DFT results

With SevenNet-0 (machine-learned potential), we obtain for Cs2SnGeCl6 in Pm (remark: without LO-TO splitting) a highest-frequency Γ mode without LO–TO splitting of 299 1/cm.
Calculations on InGaAl2N4 in I-4 (pressure: 10 GPa) with PBEsol (remark: without LO-TO splitting) yield a highest-frequency Γ mode without LO–TO splitting of 759 1/cm.
Calculations on Ge<sub>3</sub>Si in P-6m2 (uniaxially strained by +3% along [0001]) with PET-OMAD-S (machine-learned potential) (remark: without LO-TO splitting) yield a highest-frequency Γ mode without LO–TO splitting of 383 1/cm.
With MACE-MPA-0 (machine-learned potential), we obtain for In<sub>2</sub>AlAs<sub>3</sub> in I-4m2 (uniaxially strained by -1% along [110]) (remark: without LO-TO splitting) a highest-frequency Γ mode without LO–TO splitting of 321 1/cm.
Calculations on antiperovskite Cr<sub>3</sub>GaN with PET-OMat-S (machine-learned potential) (remark: without LO-TO splitting) yield a highest-frequency Γ mode without LO–TO splitting of 644 1/cm.
Calculations on beta-Si<sub>3</sub>N<sub>4</sub> in P6<sub>3</sub>/m (uniaxially strained by +2.25% along [0001], zero transverse strain) with PBE (remark: without LO-TO splitting) yield a highest-frequency Γ mode without LO–TO splitting of 999 1/cm. In experiments on unstrained Si3N4 (beta, P63/m), the highest zone-centre phonon is 1045 cm⁻¹ (ceramic, 300 K, micro-Raman).
Calculations on hexagonal La<sub>2</sub>O<sub>3</sub> ((0001) biaxial strain, ε = -3%) with PET-OMat-S+D3(BJ) (machine-learned potential) (remark: without LO-TO splitting) yield a highest-frequency Γ mode without LO–TO splitting of 443 1/cm. In experiments on unstrained La2O3 (P-3m1), the highest zone-centre phonon is 408 cm⁻¹ (single crystal, Raman spectroscopy).
Calculations on MgZn<sub>3</sub>O<sub>4</sub> in P-4m2 (uniaxially strained by +4.5% along [110]) with PBEsol (remark: without LO-TO splitting) yield a highest-frequency Γ mode without LO–TO splitting of 578 1/cm.
Calculations on TaHfC<sub>2</sub> in P-6m2 with PET-OMat-S (machine-learned potential) (remark: without LO-TO splitting) yield a highest-frequency Γ mode without LO–TO splitting of 648 1/cm.
With GFN1-xTB (tight binding), we obtain for Mo<sub>4</sub>S<sub>4</sub>Se<sub>3</sub>Te in P3m1 (remark: doubtful: it relaxed to a cell whose proportions differ from the given one's by over 8%; without LO-TO splitting) a highest-frequency Γ mode without LO–TO splitting of 398 1/cm.
Calculations on InBAsSb in R3m with PET-OMAD-S (machine-learned potential) (remark: without LO-TO splitting) yield a highest-frequency Γ mode without LO–TO splitting of 587 1/cm.
Calculations on MgZnO<sub>2</sub> in Pmmn with PBE (remark: without LO-TO splitting) yield a highest-frequency Γ mode without LO–TO splitting of 593 1/cm.